DFT results

crystal & symmetry & theory & result & lab value \\
\hline
HfCo$_3$Zn$_2$ & P4/mmm & optB88-vdW & net moment 0.0 μB per atom & - \\
BaSn$_2$ & Imma & DFT-HSE06 & volume 34 Å³ per atom & BaSn2 (P-3m1): volume 34.65 Å³/atom (293 K, diffraction) \\